Calculated properties

According to r2SCAN+rVV10, antiperovskite PdFe3N has a volume per atom of 11.3 Å³ per atom. According to r2SCAN+U, NaMnCl4 (space group Fdd2) has a volume per atom of 24.3 Å³ per atom. According to r²SCAN, NiCs2Sb2 (space group #152) has a volume per atom of 48.2 Å³ per atom. At the GGA-PBEsol level, ReLa2O6 (space group #14) shows a volume per atom of 14.5 Å³ per atom. At the r2SCAN+rVV10 level, YLuCl6 (space group #174) shows a volume per atom of 23.3 Å³ per atom. According to r²SCAN, SrMgSiO4 (space group P212121) has a volume per atom of 12.3 Å³ per atom. At the GGA-PBE level, ilmenite-type NaNbO3 (space group R-3) shows a volume per atom of 13.3 Å³ per atom. Measurements on it find a volume of 12.83 Å³/atom (diffraction). At the r²SCAN level, Sr3NiCmO6 (space group #167) shows a volume per atom of 14.2 Å³ per atom. According to r²SCAN, SnY2Tl2Te5 (space group #160) has a volume per atom of 34.7 Å³ per atom. According to r²SCAN, BeRh6P4 (space group #215) has a volume per atom of 14.5 Å³ per atom. At the HSE level, LiRbSiN2 (space group #66) shows a volume per atom of 14.2 Å³ per atom. According to r²SCAN, LaGdAl2O6 (space group Pmn21) has a volume per atom of 10.7 Å³ per atom. At the r²SCAN level, MgKP (space group #129) shows a volume per atom of 24.9 Å³ per atom. At the r²SCAN level, Pb2Pd3Ba (space group #183) shows a volume per atom of 24.0 Å³ per atom. According to r²SCAN, Sc4AlAs (space group I422) has a volume per atom of 21.1 Å³ per atom. According to r²SCAN, BaPbAs2O8 (space group #150) has a volume per atom of 15.4 Å³ per atom. According to r2SCAN+U, Co2Ni2MgO5 (space group #166) has a volume per atom of 9.4 Å³ per atom. At the r²SCAN level, Sr2SbF (space group Pmmn) shows a volume per atom of 30.1 Å³ per atom. According to r²SCAN, CuRbO (space group #139) has a volume per atom of 21.8 Å³ per atom. As measured, CuRbO (I4/mmm) has a volume of 22.04 Å³/atom (diffraction). According to r2SCAN+rVV10, PdBrCl (space group #156) has a volume per atom of 25.4 Å³ per atom. At the r²SCAN level, Fe2ZnAg2S5 (space group #9) shows a volume per atom of 20.7 Å³ per atom. At the r²SCAN level, La2MnVO6 (space group P21/c) shows a volume per atom of 12.3 Å³ per atom. According to r²SCAN, W2Cr2Sr3O12 (space group #115) has a volume per atom of 12.3 Å³ per atom. At the GGA-PBE level, Y3Al (space group Pm-3m) shows a volume per atom of 27.3 Å³ per atom.